Calculated properties

1. Bi2Si2O7 (space group Fd-3m): TM volume 11.0 Å³/atom
2. Pt2Pd5 (space group C2/m): WC calculated band gap 0.00 eV
3. YRh2GaPb (space group P4/nmm): MACE-MPA-0 (machine-learned potential) formation energy -0.53 eV/atom
4. Hf3NiN (space group Cmcm): HSE06 formation energy -1.03 eV/atom
5. La3PbN2 (space group I4/mmm): M06-SX density of states within about 0.2 eV of the Fermi level 0.303 states/eV per atom
6. SnHf2S2Se4 (space group P3m1): r²SCAN+rVV10 density 6.438 g/cm³, mean distance to the nearest neighbour 2.625 Å, lattice constant a 3.727 Å, lattice constant c 18.35 Å, mean distance from the Hf site to its 6 nearest neighbours 2.636 Å
7. Mn2IrO4 (space group Imma), Imma order with 46% unlike pairs: HSE06 (remark: not the ground state; doubtful: it includes the strain energy of another functional's geometry) energy relative to the Cmmm order 24.29 meV/atom
8. ZnHg4Se2Te3 (space group C2/m): PBEsol density of states within about 0.2 eV of the Fermi level 0.479 states/eV per atom
9. Hf5Sb4 (space group I4/m): BEEF-vdW volume 25.0 Å³/atom
10. C2Cl3N (space group Cmc21), at 3 GPa: HISS mean electron effective mass 1.04 m_e
11. TiMnPdCd (space group Pmmm), +0.75% biaxial strain in the (010) plane: PBEsol (remark: doubtful) density of states within about 0.2 eV of the Fermi level 0.833 states/eV per atom, mean Fermi velocity 2.674 10⁵ m/s, spin polarisation near the Fermi level -50.36 %, largest spin moment on one atom 2.487 μB, energy relative to the unstrained cell 0.657 meV/atom, mean in-plane stress, positive in tension 1.046 GPa
12. Na2SiN2 (space group C2/m), on the lattice of Na2CN2: PBEsol mean electron effective mass 0.28 m_e
13. CaAg2Ge2 (space group I4/mmm), +1.5% biaxial strain in the (001) plane: TM (remark: doubtful: the cell isn't fully relaxed) volume 20.1 Å³/atom; vs experiment: unstrained CaAg2Ge2 (I4/mmm): volume = 20.49 Å³/atom (diffraction)
14. Zr3Ir2RhGa3 (space group P-62m): r²SCAN+SOC density of states within about 0.2 eV of the Fermi level 0.486 states/eV per atom
15. Cs2RbTl3I6 (space group C2/m), -3.6% biaxial strain in the (001) plane, other dimensions held: PET-OMat-S (machine-learned potential) energy relative to the unstrained cell 10.22 meV/atom, mean in-plane stress, positive in tension -0.966 GPa
16. Dy2CuGa (space group P4/mmm), -2.25% uniaxial strain along [001]: PBEsol+SOC (remark: not the ground state) density of states within about 0.2 eV of the Fermi level 3.977 states/eV per atom, largest spin moment on one atom 4.506 μB, largest orbital moment on one atom, in size 3.237 μB
17. Li2BaSiO4 (space group I-42m), +2% biaxial strain in the (100) plane: TASK (remark: doubtful) hole mass (harmonic mean over directions) 1.319 m_e
18. ScPd5Al4 (space group P4/mmm): PET-OMat-S (machine-learned potential) bulk modulus 137 GPa
19. Lu2VNiO6 (space group R-3): r²SCAN volume 10.9 Å³/atom
20. Hf2Ni21C6 (space group Fm-3m): PBE formation energy -0.03 eV/atom
21. XA-type Fe2CoSi: MACE-MPA-0 (machine-learned potential) volume 11.1 Å³/atom
22. Ti4RuFe3 (space group I4/mmm), -1.5% biaxial strain in the (001) plane: r²SCAN density of states within about 0.4 eV of the Fermi level 0.318 states/eV per atom, energy relative to the unstrained cell 9.618 meV/atom, mean in-plane stress, positive in tension -7.273 GPa
23. FePb2C6N6 (space group P-3): LDA volume 15.2 Å³/atom
24. NbMn8Ni3 (space group P3m1): N12 density of states within about 0.4 eV of the Fermi level 1.439 states/eV per atom, spin polarisation near the Fermi level 1.33 %, largest spin moment on one atom 0.563 μB
25. BaLaZnNbO6 (space group P1), -1% uniaxial strain along [001]: HSE06 calculated smallest direct gap 4.891 eV
26. CuCd2ScTe4 (space group Fmm2): HSE06 volume 33.0 Å³/atom
27. BeTiIrAl (space group F-43m): B1WC volume 13.0 Å³/atom
28. Zr3TiC2Pb2 (space group P3m1): WC density of states within about 0.2 eV of the Fermi level 0.482 states/eV per atom
29. MnHfF6 (space group R-3): LDA (remark: doubtful: it includes the strain energy of another functional's geometry) formation energy -3.36 eV/atom
30. Ti3Te2Se (space group R32): optPBE-vdW calculated band gap 0.00 eV
31. SNF3 (space group Pnma): GLLB-SC mean electron effective mass 1.03 m_e
32. Li3N (space group Pm-3m): HSE06 calculated band gap 1.75 eV; vs experiment: Li3N (P6/mmm): band gap = 2.2 eV (300 K)